| Formula | Symmetry | Method | Volume [Å³ per atom] | experiment |
|---|---|---|---|---|
| L12 NbRu₃ | - | GGA-PBEsol | 14.3 | - |
| Ga₃Mo₂Ta₄Zn | Amm2 | PET-OMAD-S (machine-learned potential) | 15.6 | - |
| AgCuSn | F-43m | GGA-PBEsol | 18.7 | - |
| InPd₈ | I4/mmm | r²SCAN | 15.3 | - |
| In3Al6BC2 | C2/m | HSE | 16.7 | - |
| PbSnO3 | R-3c | r2SCAN+rVV10 | 13.4 | PbSnO3 (Fd-3m): volume = 15.39 Å³/atom (diffraction) |
| cobalt sulfoantimonide (CoSbS) | P2₁/c | GGA-PBEsol | 16.5 | CoSbS (Pmn21): volume = 17.15 Å³/atom (diffraction) |
| Ti2Ge | P4/nmm | r²SCAN | 16.2 | - |